Simulation summary

According to GW (G0W0@PBE), half-Heusler YNiBi (under biaxial strain of +1% in the (001) plane) has a calculated band gap of 0.54 eV.
At the HSE06 level, Na2ZnMnCl6 in R3 shows a calculated band gap of 4.18 eV.
According to HSE06, AlAsSSe3 in P1, triclinic (lattice parameters set to AlPSSe3 values) has a calculated band gap of 1.82 eV.
At the TPSSh level, ordered Mg0.25Zn0.25Hg0.5Te in I-42m, tetragonal shows a calculated band gap of 1.05 eV.
At the MS-PBEl level, Ag3InSnBi in R3, rhombohedral shows a calculated band gap of 0.00 eV.
At the HSE06+D3(BJ) level, SiHBr3 in P6_3, hexagonal shows a calculated band gap of 5.92 eV.
According to GFN1-xTB (tight binding), ordered WS1.5Se0.5 in Cm, monoclinic (under biaxial strain of +1.2% in the (100) plane) (remark: doubtful: it relaxed to a cell whose proportions differ from the given one's by over 8%) has a calculated band gap of 1.52 eV.
At the r2SCAN+D3(BJ) level, WSSe in Pm, monoclinic (+0.75% strain applied along the [001] axis) shows a calculated band gap of 1.08 eV. Experiment gives WSSe (P3m1) an optical gap of 1.9 eV (film, 1 layer, 0 K, photoluminescence).
At the TASK level, Cu2GeSSe2 in Cmc2_1, orthorhombic (+3.38% shear, axes [100] and [010]) shows a calculated band gap of 0.65 eV.
According to TM, rock salt SnTe in Fm-3m, cubic (+1.5% strain along the [111] axis, no transverse cell relaxation) has a calculated band gap of 0.00 eV. As measured, unstrained SnTe (Fm-3m) has a band gap of 0.3 eV (0 K).
At the r2SCAN+rVV10 level, ordered In0.5Ga0.375Al0.125As in P-4m2, tetragonal shows a calculated band gap of 0.47 eV.
At the rev-vdW-DF2 level, C8H4Br2O2 in C2/c, monoclinic shows a calculated band gap of 3.48 eV.
According to PBEsol, BaO4 in C2/c, monoclinic has a calculated band gap of 0.00 eV.
According to sX-LDA, Zn2SiO4 phase II has a calculated band gap of 4.59 eV. In the lab, Zn2SiO4 (willemite, R-3) shows a band gap of 5.4 eV.
At the GW (G0W0@HSE06) level, C6Br4O6Ru2 in C2/m, monoclinic shows a calculated band gap of 5.23 eV.
According to r²SCAN, AgCd2GaS4 in Pm, monoclinic has a calculated band gap of 0.00 eV. As measured, AgCd2GaS4 (Pmn21) has a band gap of 2.28 eV (single crystal, 297 K, optical absorption edge).
At the HSE06 level, Mn3Al2Si in Cmmm, orthorhombic shows a calculated band gap of 0.00 eV.
At the LDA level, V2Fe2PtNi3 in I4mm, tetragonal (lattice parameters set to Mn2Fe2PtNi3 values) shows a calculated band gap of 0.00 eV.
According to HSE06+D3, C5H4N2O3Te2 in P-1, triclinic has a calculated band gap of 2.86 eV.
According to rVV10, HfTe2 in P6_3/mmc, hexagonal has a calculated band gap of 0.00 eV.
According to LDA, Hg3TeSe2 in Cmc2_1, orthorhombic (-3% strain applied along the [001] axis) has a calculated band gap of 0.00 eV.
According to WC, TaHf2Cr4Mo in Pmmm (on the lattice of TaNb2Cr4Mo) has a calculated band gap of 0.00 eV.
According to HSE06, SrLaPt2P2 in P-3m1, trigonal (under biaxial strain of +2% in the (0001) plane, other dimensions fixed) has a calculated band gap of 0.00 eV.
According to LDA, Mn2RuAuSb2 in P-4m2, tetragonal (+1% strain applied along the [110] axis) has a calculated band gap of 0.00 eV.